DFT results

ordered Sn₀.₅Si₀.₅C (P6₃mc) was studied in PET-OMAD-S+D3(BJ) (machine-learned potential), where its energy of formation equals 0.36 eV per atom. WMoSe4 (P-6m2) was studied in PBE+U+D3(BJ), where its calculated smallest direct gap equals 1.089 eV. Measurements on WMoSe4 (alloy, P63/mmc) find a smallest direct gap of 1.56 eV (optical absorption at room temperature). Within PBE, TlGaBi₂ (P3m1) is found to have a density of states within about 0.2 eV of the Fermi level of 0.220 states/eV per atom. Within HSEsol, TiGeO4 (P21/c) (-1.5% uniaxial strain along [100]) is found to have a calculated band gap of 3.15 eV. YRu₂RhSi₂ (Cmmm) (strained +1.12% in shear between [100] and [001]) was studied in LDA, where its calculated band gap equals 0.00 eV. Within PBE, RuCu3 (Fm-3m) is found to have a density of states within about 0.2 eV of the Fermi level of 1.111 states/eV per atom, a spin polarisation near the Fermi level of -63.49 % and a largest spin moment on one atom of 1.060 μB. Pb₂ZrNbO₆ (P4/mmm) (-2.4% uniaxial strain parallel to [100]) was studied in PBEsol, where its volume equals 13.6 Å³ per atom. Within optB88-vdW, Sr₃ZrOsO₇ (I4mm) is found to have a density of states within about 0.4 eV of the Fermi level of 0.281 states/eV per atom and a spin polarisation near the Fermi level of -0.04 %.